{"formula": "FeSi-type RuGe", "xc": "DFT-HSE06", "remark": "doubtful", "calculated smallest direct gap [eV]": 0.675, "experimental value": "band gap 0.15 eV (B20 cubic, ceramic, electrical resistivity)"}
{"formula": "BAlPSb", "sg": "R3m", "xc": "DFT-r2SCAN", "hole mass (harmonic mean over directions) [m_e]": 0.240}